Simulation summary

ordered Cd0.4Mg0.6S0.6Se0.4 in R3m, no. 160 / DFT-PBEsol / volume 25 Å³ per atom
As5 In6 P1 in Cm, no. 8 / DFT-r2SCAN / volume 28 Å³ per atom
Ge1 Si3 Sn2 in Imm2, no. 44, uniaxial [010] strain of +3% / GFN1-xTB (tight binding) / volume 26 Å³ per atom
La2 O6 Sc1 Y1 in Pm, no. 6 / SevenNet-l3i5 (machine-learned potential) / volume 17 Å³ per atom
VHfZrNbO8 in I-4 / MACE-MPA-0 (machine-learned potential) / volume 11 Å³ per atom
Hf2 Se4 Te2 Ti1 in P3m1, no. 156 / rev-vdW-DF2 / volume 25 Å³ per atom
Ge1 Mg2 Nb1 O6 in R3, no. 146 / DFT-PBE / volume 11 Å³ per atom
InAlAsP in Pmm2 / DFT-PBEsol / volume 24 Å³ per atom
Ca1 Sm1 in P4/mmm, no. 123 / PET-OMat-S (machine-learned potential) / volume 37 Å³ per atom
FePt in Pm-3m / MACE-MPA-0 (machine-learned potential) (remark: not the ground state) / volume 14 Å³ per atom [experiment: FePt (P4/mmm): volume 13.80 Å³/atom (diffraction)]
ordered Mg0.25Zn0.75O in P-4m2, no. 115 / rigid-ion Morse (force field) / volume 12 Å³ per atom
Cu2CdGeSe4 (copper cadmium germanium selenide) in I-42m, no. 121 / DFT-r2SCAN / volume 23 Å³ per atom
S8 Sn3 Ti1 in R-3m, no. 166 / DFT-PBEsol / volume 22 Å³ per atom
Co1 Cu1 in P-6m2, no. 187, ε_biax = +2.25% in the (10-10) plane / MACE-MPA-0 (machine-learned potential) / volume 12 Å³ per atom
Fe6 Ni1 Pt1 in P4/mmm, no. 123, ε_biax = -2% in the (001) plane / DFT-PBEsol / volume 12 Å³ per atom
Hf6Ni7Ga8Al8 in Fm-3m / DFT-PBE / volume 15 Å³ per atom